With r2SCAN, we obtain for Zr-doped rocksalt GaN with Zr on 6.25% of cation sites and charge-compensating cation vacancies on 2.08% (stress-free, one quasi-random Ga44Zr3N48 cell) (remark: not checked against measurements) an a of 4.252 Å. With r2SCAN+rVV10, we obtain for layered hexagonal (held flat) ZnO with Ca on 4.17% of the cation sites (stress-free, one quasi-random Zn46Ca2O48 cell) (remark: not checked against measurements) an a of 3.433 Å and a c-axis lattice constant of 4.458 Å. In experiments on NbAu2 (P6/mmm), a = 4.63, c = 2.73 Å (diffraction). Calculations on NbAu2 in P6/mmm with RPBE (remark: the lattice has imaginary phonons at 295 K in one or more functionals) yield a lattice constant a of 4.721 Å and a c lattice constant of 2.782 Å. With r2SCAN+rVV10, we obtain for layered hexagonal phase of GaN with an erbium cation fraction of 16.7%, constrained to stay flat (stress-free, one quasi-random Ga40Er8N48 cell) (remark: not checked against measurements) an a of 3.414 Å and a c-axis lattice constant of 4.723 Å. Calculations on Ti-doped rocksalt Al0.75Sc0.25N with Ti on 12.5% of cation sites and charge-compensating cation vacancies on 4.17% (stress-free, one quasi-random Al28Sc12Ti6N48 cell) with PBEsol (remark: not checked against measurements) yield an a of 4.196 Å. With PBEsol, we obtain for wurtzite Al0.75Sc0.25N alloyed with In at 12.5% of the cation sites (stress-free, one quasi-random Al30Sc12In6N48 cell) (remark: not checked against measurements) an a of 3.270 Å and a c-axis lattice constant of 5.110 Å. Calculations on wurtzite Al0.67Sc0.33N with Zn on 4.17% of the cation sites and Ti on 4.17% of the cation sites (stress-free, one quasi-random Al28Sc16Ti2Zn2N48 cell) with LDA (remark: not checked against measurements) yield an a of 3.263 Å and a c-axis lattice constant of 4.906 Å. Calculations on wurtzite Al0.67Sc0.33N with Ti on 6.25% of the cation sites and compensating vacancies on 2.08% of the cation sites (stress-free, one quasi-random Al28Sc16Ti3N48 cell) with LDA (remark: not checked against measurements) yield an a of 3.313 Å and a c-axis lattice constant of 4.690 Å. Calculations on rutile TiO2 with 1 Al for Ti and 1 F for O in 16 formula units (lowest arrangement found, stress-free, space group Cm, the ideal rutile cell's axes a ≤ b) with r2SCAN+rVV10 (remark: not checked against measurements) yield a lattice constant a of 4.577 Å, a unit-cell dimension b of 4.577 Å, a c lattice parameter of 2.946 Å, a Vf.u. of 30.86 Å^3 and a maximum angular distortion of the unit cell from 90° of 0.4 degrees. Calculations on Hf0.5Zr0.5O2 (polar orthorhombic Pca2₁) doped with Y on 6.25% of the cation sublattice and charge-balanced by vacancies on 1.56% of O sites ((001) film at 0% biaxial strain, one quasi-random Hf15Zr15Y2O63 cell) with r2SCAN+rVV10 (remark: not checked against measurements) yield an a of 5.262 Å, a cell length b of 5.055 Å and a c-axis lattice constant of 5.092 Å. Measurements on NiBi (P63/mmc) find a = 4.07, c = 5.35 Å (NiAs type). With RPBE, we obtain for NiAs-type NiBi a lattice constant a of 4.2235 Å and a c lattice constant of 5.3052 Å. With r2SCAN+rVV10, we obtain for rutile TiO2 with 4 Ta for Ti and 1 Ti vacancy in 12 formula units (lowest arrangement found, stress-free, space group Pm, the ideal rutile cell's axes a ≤ b) (remark: not checked against measurements; the rutile cell can't hold a distortion that may lower it) a lattice constant a of 4.652 Å, a unit-cell dimension b of 4.652 Å, a c lattice parameter of 2.999 Å, a Vf.u. of 32.45 Å^3 and a maximum angular distortion of the unit cell from 90° of 0.1 degrees. Calculations on an anatase TiO2 supercell of 16 formula units with 4 Ti replaced by Al and 2 O vacancies (lowest arrangement found, stress-free, space group P-1, the ideal anatase cell's axes a ≤ b) with PBEsol (remark: not checked against measurements; a lower form of the anatase cell exists) yield a lattice constant a of 3.557 Å, a unit-cell dimension b of 3.834 Å, a c lattice parameter of 9.918 Å, a Vf.u. of 33.59 Å^3 and a maximum angular distortion of the unit cell from 90° of 6.5 degrees. With PBEsol, we obtain for Zn and Ti co-doped wurtzite Al0.67Sc0.33N (2.08% and 2.08% of cation sites, respectively) (stress-free, one quasi-random Al30Sc16TiZnN48 cell) (remark: not checked against measurements) an a of 3.278 Å and a c-axis lattice constant of 4.965 Å. Experimentally, Ba5Ga5Sn (P-6m2) has a = 5.995, c = 10.86 Å (diffraction). With r2SCAN, we obtain for Ba5Ga5Sn in P-6m2 a lattice constant a of 6.039 Å and a c lattice constant of 10.899 Å. When Ni2ScAl (Fm-3m) is measured, a = 5.99 Å (MnCu2Al type). Calculations on L21 Ni2ScAl with r2SCAN yield a lattice constant a of 6.008 Å. Calculations on the 180° domain wall on the (10-10) plane in wurtzite Al0.833Mg0.083Ti0.083N (the zigzag inversion boundary IDB*, one random arrangement of 216 sites) with r2SCAN+rVV10 yield an a-axis lattice parameter (single domain) of 3.146 Å and a single-domain lattice constant c of 4.982 Å. Calculations on anatase TiO2 co-doped with 1 Er substituting for Ti and 1 interstitial H per 8 formula units (lowest arrangement found, stress-free, space group P1, the ideal anatase cell's axes a ≤ b) with LDA (remark: not checked against measurements) yield a lattice constant a of 3.733 Å, a unit-cell dimension b of 3.754 Å, a c lattice parameter of 9.965 Å, a Vf.u. of 34.91 Å^3 and a maximum angular distortion of the unit cell from 90° of 0.9 degrees. With r2SCAN+rVV10, we obtain for Hf0.25Zr0.75O2 (polar orthorhombic Pca2₁) doped with Ca on 3.12% of the cation sublattice and charge-balanced by vacancies on 1.56% of O sites (stress-free, one quasi-random Zr24Hf7CaO63 cell) (remark: not checked against measurements) an a of 5.264 Å, a cell length b of 5.055 Å and a c-axis lattice constant of 5.093 Å. Calculations on wurtzite Ga0.75Sc0.25N alloyed with Al at 25% of the cation sites (stress-free, one quasi-random Ga24Sc12Al12N48 cell) with PBEsol yield an a of 3.254 Å and a c-axis lattice constant of 5.132 Å. Calculations on Ba4Sn3O10 (Ruddlesden-Popper) (stress-free, space group I4/mmm, the ideal Ruddlesden-Popper cell's axes a ≤ b) with r2SCAN+rVV10 yield a lattice constant a of 4.131 Å, a unit-cell dimension b of 4.131 Å, a c lattice parameter of 29.745 Å and a Vf.u. of 253.81 Å^3. Experiment gives LuPt2Si2 (I4/mmm) a = 4.095, c = 9.939 Å (diffraction). With RPBE, we obtain for LuPt2Si2 in I4/mmm (remark: the lattice has imaginary phonons at 295 K in one or more functionals) a lattice constant a of 4.2183 Å and a c lattice constant of 9.7897 Å. With PBEsol, we obtain for wurtzite ZnO alloyed with Cd at 25% of the cation sites ((0001) film at +2% biaxial strain, one quasi-random Zn36Cd12O48 cell) (remark: not checked against measurements) an a of 3.387 Å and a c-axis lattice constant of 5.197 Å. Calculations on Y-doped rocksalt AlN with 4.17% of the cation sites substituted (stress-free, one quasi-random Al46Y2N48 cell) with LDA (remark: not checked against measurements) yield an a of 4.059 Å. With r2SCAN+rVV10, we obtain for rs-AlN with 16.7 cation% Mg and 16.7 cation% Si (stress-free, one quasi-random Al32Mg8Si8N48 cell) (remark: not checked against measurements) an a of 4.047 Å. Measurements on ScOs2 (P63/mmc) find a = 5.179, c = 8.484 Å (C14). With PBEsol, we obtain for ScOs2 in P63/mmc a lattice constant a of 5.1607 Å and a c lattice constant of 8.466 Å. With r2SCAN, we obtain for magnesium and silicon co-doped GaN, hexagonal BN-like polymorph with planarity enforced, 8.33% and 8.33% of cation sites respectively (stress-free, one quasi-random Ga40Mg4Si4N48 cell) (remark: not checked against measurements) an a of 3.307 Å and a c-axis lattice constant of 4.638 Å. When NbPt3 (Pmmn) is measured, a = 4.564, b = 5.534 Å (cell quoted from ICSD 645212, on the paper's own axes). With r2SCAN, we obtain for D0a NbPt3 (axes a < c < b) a lattice constant a of 4.590 Å, a unit cell dimension b of 5.569 Å and a c lattice constant of 4.897 Å. With PBEsol, we obtain for wurtzite Al0.75Sc0.25N with Si on 6.25% of the cation sites and compensating vacancies on 2.08% of the cation sites ((0001) film at +2% biaxial strain, one quasi-random Al32Sc12Si3N48 cell) (remark: not checked against measurements) an a of 3.283 Å and a c-axis lattice constant of 4.868 Å. Calculations on wurtzite GaN with Ge on 18.8% of the cation sites and compensating vacancies on 6.25% of the cation sites (stress-free, one quasi-random Ga36Ge9N48 cell) with HSE06 (remark: not checked against measurements) yield an a of 3.176 Å and a c-axis lattice constant of 5.164 Å. With PBEsol, we obtain for an anatase TiO2 supercell of 8 formula units with 2 Ti replaced by Sr and 2 O vacancies (lowest arrangement found, stress-free, space group P-1, the ideal anatase cell's axes a ≤ b) (remark: not checked against measurements; the anatase cell is probably only metastable; the anatase cell is partly reconstructed) a lattice constant a of 3.720 Å, a unit-cell dimension b of 4.002 Å, a c lattice parameter of 10.785 Å, a Vf.u. of 39.93 Å^3 and a maximum angular distortion of the unit cell from 90° of 4.2 degrees. With r2SCAN, we obtain for a random wurtzite Zn0.833Mg0.167O alloy an a of 3.240 Å, a lattice constant c of 5.197 Å, an average Mg-O bond length of 1.964 Å and an average O-Zn bond length of 1.974 Å.